Calculated properties

We ran PBEsol on trigonal HfZrVO6 (P3m1) and found that its DOS within ~0.2 eV of EF is 0.307 states/eV per atom, its spin polarization near the Fermi level is 100 % and its highest spin moment of any atom is 1.064 μ_B.

We ran r²SCAN+D3(BJ) on orthorhombic LaF3 (Pnma) (uniaxial strain ε = +1% along [100]) and found that its volume per atom is 14 Å³/atom. In experiments on unstrained LaF3 (P-3c1), the volume is 13.69 Å³/atom (diffraction).

We ran PBE+D3(BJ) on trigonal Mo4SSe7 (P3m1) ((0001) in-plane biaxial strain of -1%) and found that its electron band mass is 0.55 m0.

When trigonal Al4GaB7N12 (P3m1) is calculated with PET-OMat-S (machine-learned potential), the volume per atom is 8 Å³/atom.

We ran PBE on rhombohedral Hf3Si3N8 (R3) and found that its computed E_gap is 2.7 eV.

We ran PBEsol on tetragonal MgZnO2 (P4/mmm) (uniaxially strained by +3% along [110], zero transverse strain) and found that its strain energy per atom is 6.183 meV per atom and its uniaxial normal stress (compression negative) is 6.864 GPa.

When tetragonal ZrO2 (under 4 GPa pressure) is calculated with GW (G₀W₀@PBE), the computed direct gap Eg,dir is 5.632 eV. Experiment gives ZrO2 (tetragonal, P42/nmc) a smallest direct gap of 5.87 eV (film, nanostructure, 5 nm layers in Al2O3 nanolaminate, Al2O3 absorption subtracted, optical transmission and reflection).

We ran PBE on a sheet of MoSeTe (+3% uniaxial strain along a shortest lattice vector, other dimensions held) (remark: doubtful) and found that its E_vac − E_VBM is 4.8 eV.

When cubic ZnS (+2.4% biaxial strain in (001), no Poisson relaxation) is calculated with HSE06@PBE, the computed direct gap Eg,dir is 2.852 eV. In the lab, unstrained ZnS (zincblende, F-43m) shows a band gap of 3.68 eV (300 K).

We ran PBE on hexagonal MnTe (uniaxial strain ε = +0.5% along [1-100]) and found that its magnetic moment per atom is 0.0 μB/atom.

When trigonal Ba2CoCuO6 (P-3m1) (uniaxial strain ε = -1.5% along [0001]) is calculated with PBEsol, the magnetic moment per atom is 0.0 μB/atom.

We ran PBE on rhombohedral Al4P3As (R3m) (uniaxial strain ε = -1% along [1-100]) and found that its cell length a is 3.906 Å, its c is 38.60 Å, its ρ_calc is 2.676 g/cc, its mean nearest-neighbour distance is 2.391 Å, its shortest bond length from P to its first coordination sphere is 2.383 Å and its longest P–neighbour distance in the first coordination sphere is 2.397 Å.

When orthorhombic LaBiTe3 (Cmcm) is calculated with PBE, the volume per atom is 37 Å³/atom.

When monoclinic ZrWC (Pm) is calculated with r²SCAN+rVV10 (remark: doubtful: it includes the strain energy of another functional's geometry), the heat of formation is 0.0 eV/atom.

When a sheet of Zr3SnS8 is calculated with r2SCAN, the heat of formation is -1.4 eV/atom.

We ran LDA on trigonal Al3As2Sb (P3m1) ((10-10) in-plane biaxial strain of +1.5%) and found that its volume per atom is 25 Å³/atom.

When tetragonal La2Ti2O5S (P4/mmm) is calculated with MACE-MPA-0 (machine-learned potential) (remark: without LO-TO splitting), the maximum zone-center phonon frequency (no LO-TO splitting) is 573 cm⁻¹.

We ran PBEsol on monoclinic HfTi3Si2Ge2 (Pm) (uniaxial strain ε = +1% along [100]) and found that its cell length a is 5.152 Å, its cell parameter along the b axis is 3.697 Å, its c is 6.631 Å, its ρ_calc is 6.884 g/cc, its mean nearest-neighbour distance is 2.544 Å and its shortest bond length from Ti to its first coordination sphere is 2.548 Å.

We ran PBE on tetragonal CsAgF2 (P4/mmm) and found that its volume per atom is 23 Å³/atom.

When rhombohedral In4PAs3 (R3m) is calculated with PBE, the heat of formation is -0.2 eV/atom.

We ran PBEsol on Mg3STe2 (P3m1) and found that its wavenumber of the lowest-lying optical phonon at the Brillouin zone centre (negative if imaginary) is 30.82 cm⁻¹, its average electronic part of the relative permittivity is 5.263 and its zero-frequency electronic refractive index (directional average) is 2.294.

When tetragonal SiGe5N8 (I-4) is calculated with PBE, the cell length a is 6.830 Å, the c is 6.768 Å, the ρ_calc is 5.294 g/cc, the mean nearest-neighbour distance is 1.819 Å, the shortest bond length from Ge to its first coordination sphere is 1.848 Å and the longest Ge–neighbour distance in the first coordination sphere is 1.880 Å.

We ran rSCAN on rhombohedral GaAlO3 (R3m) and found that its electron band mass is 0.36 m0.

We ran PBEsol on tetragonal Ba2CuWO6 (P4/mmm) (P4/mmm site ordering, fraction of unlike pairs = 67%) and found that its ρ_calc is 7.643 g/cc and its mean nearest-neighbour distance is 2.116 Å.